{"compound": "ordered Sr₀.₅Ca₀.₅IrFeGe₂", "space_group": "C222, orthorhombic", "method": "SevenNet-l3i5 (machine-learned potential)", "VRH shear modulus G [GPa]": 36.29, "aggregate Young's modulus Y (VRH) [GPa]": 94.19, "maximum phonon frequency at Γ (simulation cell) [cm^-1]": 245.4, "ΔH_mix relative to CaIrFeGe₂ (I-4m2) and SrIrFeGe₂ (I-4m2) [meV/atom]": 4.079, "Hill-averaged Poisson ratio": 0.298, "longitudinal acoustic velocity (polycrystalline average) [km s⁻¹]": 3.895}
{"compound": "ordered Ba₀.₅Sr₀.₅MgSi₀.₅Ge₀.₅", "space_group": "Imm2, orthorhombic", "method": "PET-OMat-S (machine-learned potential)", "vt (polycrystal) [km s⁻¹]": 2.661, "θD from elastic constants [K]": 288.9}
{"compound": "K3BP2", "space_group": "C2/c", "method": "PBEsol", "total (electronic + ionic) dielectric constant": 9.5}
{"compound": "As2Se3", "space_group": "P-3m1", "system": "+1.6% biaxial strain in the (0001) plane", "measured": "unstrained As2Se3 (amorphous): optical gap 1.8 eV (300 K, optical absorption)", "method": "B1WC", "calculated bandgap [eV]": 0.89}
{"compound": "AgNiSc₂", "space_group": "P4/mmm, tetragonal", "method": "HSE06", "bulk modulus K [GPa]": 95}
{"compound": "alpha-cristobalite GaPO₄", "measured": "volume 13.89 Å³/atom (diffraction)", "method": "PBE0", "V/N [Å³/atom]": 14.8}
{"compound": "La2NiP2", "space_group": "I4/mmm", "method": "LDA", "density of states N(E) averaged over approximately EF ± 0.2 eV [states/eV per atom]": 0.276}
{"compound": "AlGaInP₃", "space_group": "Cm, monoclinic", "method": "AFQMC", "atomisation energy per atom [eV atom⁻¹]": 3.821}
{"compound": "Ca₄GeS₅", "space_group": "I4, tetragonal", "method": "r2SCAN", "heat of formation [eV atom⁻¹]": -2.01}
{"compound": "SnHfSe₄", "space_group": "P2/m, monoclinic", "system": "at the lattice parameters of HfTiSe₄", "method": "LDA", "density of states N(E) averaged over approximately EF ± 0.2 eV [states/eV per atom]": 0.221}
{"compound": "NiPtLa₂B₂N₂", "space_group": "P-4m2, tetragonal", "method": "SevenNet-0 (machine-learned potential)", "remark": "without LO-TO splitting", "maximum zone-center phonon frequency (no LO-TO splitting) [cm^-1]": 975}
{"compound": "Ti2HfN3", "space_group": "Immm", "system": "on the lattice of Ti2NbN3", "method": "PBEsol", "room-temperature resistivity [uOhm cm]": 15.3}
{"compound": "PtSn₂Zr₂S₁₀", "space_group": "P-3m1, trigonal", "method": "LDA", "hole effective mass (harmonic mean over directions) [m₀]": 1.458}
{"compound": "A15 SnNb₃", "system": "uniaxially strained by -2% along [111]", "method": "rSCAN", "density of states N(E) averaged over approximately EF ± 0.2 eV [states/eV per atom]": 1.284}
{"compound": "Ga₄NP₂As", "space_group": "Pmm2, orthorhombic", "system": "at the lattice parameters of Ga₄NP₂Sb", "method": "HISS+SOC", "calculated bandgap [eV]": 1.15}
{"compound": "PdHfHg", "space_group": "P4/nmm, tetragonal", "method": "SevenNet-l3i5 (machine-learned potential)", "remark": "without LO-TO splitting", "maximum zone-center phonon frequency (no LO-TO splitting) [cm^-1]": 157}
{"compound": "VIr", "space_group": "I41/amd", "system": "on the lattice of TaIr", "method": "PBEsol", "calculated bandgap [eV]": 0.00}
{"compound": "Ga₄Ca₂Sr", "space_group": "Immm, orthorhombic", "system": "(001)-plane biaxial strain: +3.6%", "method": "r2SCAN+D4", "V/N [Å³/atom]": 27.1}
{"compound": "In₃Ni₂Co", "space_group": "P4/mmm, tetragonal", "method": "r2SCAN", "heat of formation [eV atom⁻¹]": -0.02}
{"compound": "NaCsTe", "space_group": "P4/nmm, tetragonal", "method": "PET-MAD-S 1.6 (machine-learned potential)", "V/N [Å³/atom]": 40.1}
{"compound": "AgPtIn₂", "space_group": "P4/mmm, tetragonal", "method": "PBEsol", "V/N [Å³/atom]": 18.5}
{"compound": "C15 Cr₂Ti", "system": "uniaxially strained by +0.5% along [111]", "measured": "unstrained Cr2Ti (C15, Fd-3m): a = 6.943 Å", "method": "r2SCAN", "a [Å]": 6.827, "ρ_calc [g/cc]": 6.340, "mean NN distance [Å]": 2.549, "shortest Cr–neighbor distance in the first coordination shell [Å]": 2.408, "largest Cr–ligand distance in the first coordination shell [Å]": 2.419, "average lateral strain [%]": -0.158}
{"compound": "CoCrLa₂O₆", "space_group": "R-3, rhombohedral", "method": "mBEEF", "remark": "doubtful: it includes the strain energy of another functional's geometry", "heat of formation [eV atom⁻¹]": -2.79}
{"compound": "YLiTe₂", "space_group": "I4₁/amd, tetragonal", "method": "HSE06", "V/N [Å³/atom]": 28.7}
{"compound": "ordered Hf₀.₅Ti₀.₅O₂", "space_group": "I4₁/amd, tetragonal", "method": "PBEsol", "C33 [GPa]": 387.7, "C44 [GPa]": 24.83, "Hill-averaged Poisson ratio": 0.386, "longitudinal acoustic velocity (polycrystalline average) [km s⁻¹]": 6.451, "vt (polycrystal) [km s⁻¹]": 2.781, "θD from elastic constants [K]": 409.0}
{"compound": "AgScSeTe", "space_group": "R-3m, rhombohedral", "system": "at 1.5 gigapascals", "method": "PBEsol", "remark": "doubtful", "total (electronic + ionic) dielectric constant": 24.8}
{"compound": "W₂NbZrC₂", "space_group": "Pm, monoclinic", "method": "r2SCAN", "calculated bandgap [eV]": 0.00}
{"compound": "ordered Hg₀.₅Mg₀.₅Se₀.₇₅Te₀.₂₅", "space_group": "P-4m2, tetragonal", "system": "(100)-plane biaxial strain: +0.8%", "method": "HSE06", "calculated bandgap [eV]": 0.92}
{"compound": "MgK₂Te₂", "space_group": "Ibam, orthorhombic", "method": "r2SCAN", "ρ_calc [g/cc]": 3.139, "mean NN distance [Å]": 3.092, "a [Å]": 7.589, "unit-cell parameter b [Å]": 14.20, "c [Å]": 7.023, "mean distance between the magnesium site and the 4 closest atoms [Å]": 2.805}
{"compound": "CuRuLaB₂", "space_group": "I-4m2, tetragonal", "method": "HSE06", "C33 [GPa]": 176.6, "C44 [GPa]": 60.27, "Hill-averaged Poisson ratio": 0.252, "longitudinal acoustic velocity (polycrystalline average) [km s⁻¹]": 5.648, "vt (polycrystal) [km s⁻¹]": 3.252, "θD from elastic constants [K]": 440.6}
{"compound": "Hf2N", "space_group": "P-3m1", "method": "vdW-DF-cx", "density of states N(E) averaged over approximately EF ± 0.2 eV [states/eV per atom]": 0.803, "Fermi-surface average of vF [10⁵ m/s]": 3.069}
{"compound": "InCu₂Y", "space_group": "Fm-3m, cubic", "system": "at the lattice parameters of HfCu₂In", "method": "BLYP", "density of states N(E) averaged over approximately EF ± 0.2 eV [states/eV per atom]": 0.335, "Fermi-surface average of vF [10⁵ m/s]": 6.849}